Computed values

silicon disulfide in Pnnm / PBEsol (remark: without LO-TO splitting) / ω_max(Γ): 510 cm-1 [experiment: SiS2 (bulk chain structure of edge-sharing tetrahedra, Ibam): highest zone-centre phonon = 630 cm⁻¹ (Raman)]
In₃GaAsBi₃ in R3m / PET-OMat-S (machine-learned potential) (remark: without LO-TO splitting) / ω_max(Γ): 187 cm-1
LaBN₂ in R-3m / PET-MAD-S 1.6 (machine-learned potential) (remark: without LO-TO splitting) / ω_max(Γ): 1660 cm-1
cadmium germanium phosphide chalcopyrite, -1% uniaxial strain along [001] / PET-OMat-S (machine-learned potential) (remark: without LO-TO splitting) / ω_max(Γ): 366 cm-1
divanadium carbide in R-3m / PET-OMAD-S (machine-learned potential) (remark: without LO-TO splitting) / ω_max(Γ): 786 cm-1
MoCuAl₄ in P4/mmm / EAM (force field) (remark: doubtful: it relaxed to a cell whose proportions differ from the given one's by over 8%; without LO-TO splitting) / ω_max(Γ): 273 cm-1
Rb₂TaSI₅ in I4mm, on the lattice of Rb2TaSBr5 / r²SCAN (remark: without LO-TO splitting) / ω_max(Γ): 483 cm-1
Sc₅C₃N in P6₃mc, +1.5% shear strain between [0001] and [1-100] / r²SCAN (remark: without LO-TO splitting) / ω_max(Γ): 701 cm-1
CaBi2 in P21/m, on the lattice of CaSb2 / HSE06 (remark: doubtful: a control may not isolate what it is meant to, or may not be quite as described; without LO-TO splitting) / ω_max(Γ): 194 cm-1
WPt₂Ni in I4/mmm / SevenNet-l3i5 (machine-learned potential) (remark: without LO-TO splitting) / ω_max(Γ): 229 cm-1
Cu₆Al₂B in Fm-3m / PBEsol (remark: without LO-TO splitting) / ω_max(Γ): 643 cm-1
Cd₃Zn₃SeTe₅ in P3m1, at 1.5 GPa / PET-MAD-S 1.6 (machine-learned potential) (remark: without LO-TO splitting) / ω_max(Γ): 224 cm-1
SrPdH4 in Immm / PET-OMAD-S (machine-learned potential) (remark: without LO-TO splitting) / ω_max(Γ): 1918 cm-1
TaCr₇ in I4/mmm / PET-OMat-S (machine-learned potential) (remark: without LO-TO splitting) / ω_max(Γ): 319 cm-1
Rb2InBiI6 in R3, at 4 GPa / optB88-vdW (remark: without LO-TO splitting) / ω_max(Γ): 134 cm-1
zinc(II) sulfide in R3m, +3% biaxial strain in the (0001) plane / PET-OMAD-S (machine-learned potential) (remark: without LO-TO splitting) / ω_max(Γ): 327 cm-1 [experiment: unstrained ZnS (F-43m): highest zone-centre phonon = 277.5 cm⁻¹ (16 K, Raman scattering)]
Na₂TlInBr₄ in P2/m, -1.5% uniaxial strain along [100] / r²SCAN (remark: without LO-TO splitting) / ω_max(Γ): 155 cm-1
HgZn₂S₃ in R3m / MACE-MPA-0 (machine-learned potential) (remark: without LO-TO splitting) / ω_max(Γ): 309 cm-1
NiMgZn₅ in P4/mmm / MACE-MPA-0 (machine-learned potential) (remark: without LO-TO splitting) / ω_max(Γ): 231 cm-1
AgTe2S in Cm / PET-MAD-S 1.6 (machine-learned potential) (remark: without LO-TO splitting) / ω_max(Γ): 272 cm-1
Ba₃Ga₂O₆ in I4/mmm / PBEsol (remark: without LO-TO splitting) / ω_max(Γ): 587 cm-1
InAu₂AsS₄ in P1, at 4 GPa / PBEsol (remark: without LO-TO splitting) / ω_max(Γ): 366 cm-1
K₂LuInO₄ in P2/m / SevenNet-0 (machine-learned potential) (remark: without LO-TO splitting) / ω_max(Γ): 493 cm-1
SrPb3S4 in R-3m, +1% uniaxial strain along [1-100] / PBEsol (remark: without LO-TO splitting) / ω_max(Γ): 243 cm-1
fluorite-type platinum dialuminide in Fm-3m, -2.4% uniaxial strain along [001] / PBEsol (remark: without LO-TO splitting) / ω_max(Γ): 321 cm-1
ordered In₀.₂Al₀.₈Sb in I-4m2, -2.4% biaxial strain in the (001) plane / PBEsol (remark: without LO-TO splitting) / ω_max(Γ): 341 cm-1
MgAg₂Al₂ in C2/m / HSE06 (remark: without LO-TO splitting) / ω_max(Γ): 325 cm-1
GaAl₄As₂Sb₃ in I-4m2 / PET-OMAD-S (machine-learned potential) (remark: without LO-TO splitting) / ω_max(Γ): 346 cm-1
Ga₃Al₂As₄Sb in R3m / r²SCAN (remark: without LO-TO splitting) / ω_max(Γ): 383 cm-1
Ta2CrCo in Fm-3m / GAM (remark: without LO-TO splitting) / ω_max(Γ): 275 cm-1
Cr4Ru in I4/m, +2% biaxial strain in the (001) plane / PET-OMAD-S (machine-learned potential) (remark: without LO-TO splitting) / ω_max(Γ): 285 cm-1
ordered CoS₀.₅Te₀.₅ in P-4m2 / PBEsol (remark: without LO-TO splitting) / ω_max(Γ): 503 cm-1